Computed values

| Compound | Space group | Functional | Enthalpy of formation [eV/atom] | experimental value |
|---|---|---|---|---|
| cubic osmium diantimonide | Pa-3 | GGA-PBE | 0.3 | OsSb2 (Pnnm): formation enthalpy = -22.2 kJ/mol (powder, high-temperature direct synthesis calorimetry) |
| trigonal TaVN | P3m1 | r²SCAN | -0.9 | - |
| orthorhombic MnSnF<sub>4</sub> | Fdd2 | r2SCAN+U+rVV10 | -2.6 | - |
| rhombohedral Ir<sub>3</sub>Be<sub>4</sub> | R-3 | r²SCAN | -0.6 | - |
| P2IBrCl6 | Cm | r2SCAN+D4 | -0.6 | - |
| rhombohedral TlBO<sub>3</sub> | R-3c | r2SCANh | -1.7 | - |
| Os3Al | Fm-3m | r²SCAN | 0.2 | - |
| trigonal ReMn<sub>5</sub>H<sub>3</sub> | P31m | GGA-PBE | 0.0 | - |
| KSiB3 | Pnnm | r2SCAN+rVV10 | 0.0 | - |
| rhombohedral LiVTc<sub>2</sub>O<sub>6</sub> | R3 | r2SCAN+U | -2.0 | - |
| GdZn2 | P6/mmm | GGA-PBE | -0.4 | - |
| In2Sn7 | R-3m | r²SCAN | 0.1 | - |
| monoclinic K<sub>2</sub>Y<sub>4</sub>Cu<sub>4</sub>Se<sub>9</sub> | C2/m | r²SCAN | -1.5 | - |
| tetragonal LiZrSb | P4/nmm | r²SCAN | -0.6 | - |
| monoclinic Ca<sub>2</sub>CoRuO<sub>6</sub> | P2<sub>1</sub>/c | r²SCAN | -2.1 | - |
| tetragonal Np<sub>2</sub>Se<sub>5</sub> | P4<sub>2</sub>/nmc | r2SCAN+rVV10 | -1.4 | - |